Computed values

Ni₆InAs (P4/mmm), -0.5% biaxial strain parallel to (001)
functional: MACE-MPA-0 (machine-learned potential)
strain energy Es: 0.412 meV atom⁻¹
mean in-plane stress (negative in compression): -1.078 GPa

GeSi₅ (P3m1)
functional: r²SCAN
formation energy: 0.01 eV/atom

ordered WSe₁.₅S₀.₅ (R3m)
functional: HSE06@PBE
calculated electronic band gap: 1.42 eV

Cs2LiInI6 (P4/mmm)
functional: PBE+D3(BJ)
remark: doubtful: it includes the strain energy of another functional's geometry
formation energy: -1.36 eV/atom

rock-salt barium monoxide (Fm3̄m)
functional: PBE0
calculated electronic band gap: 4.15 eV
lab value: band gap = 4.2 eV (single crystal)

Na₃CoO₃ (I4̄3m), under uniaxial strain of -0.75% in the [001] direction
functional: GGA-PBE
V/N: 15.8 A^3/atom
lab value: unstrained Na3CoO3 (P-1): volume = 13.78 Å³/atom (diffraction)

SnSSe (P3m1), cell parameters taken from GeSSe
functional: HSE
calculated lowest direct bandgap: 2.019 eV

gallium(II) selenide (GaSe), atomically thin sheet, +1% uniaxial strain along the shortest lattice vector
functional: r²SCAN
E_vac − E_CBM: 3.66 eV